Experimentally, Ca3AuN (Pm-3m) has a volume of 22.42 Å³/atom (diffraction). DFT-LDA gives cubic antiperovskite Ca3AuN an atomic volume of 20.9 Å³ per atom.

HSEsol predicts that TiCo3Zn2 (P4/mmm, No. 123) has an atomic volume of 11.5 Å³ per atom.

r²SCAN gives Ag2HgBr2I2 (P1, No. 1) a frequency of the lowest Γ-point optical mode (negative values denote imaginary frequencies) of 20.98 cm^-1, an average ε∞ of 4.582 and a direction-averaged n(0) of 2.141.

In the lab, CuAlSe2 (I-42d) shows a band gap of 2.7 eV (chalcopyrite, direct). PBE0 gives chalcopyrite copper aluminum selenide (I-42d, No. 122) a theoretical minimum direct energy gap of 2.954 eV.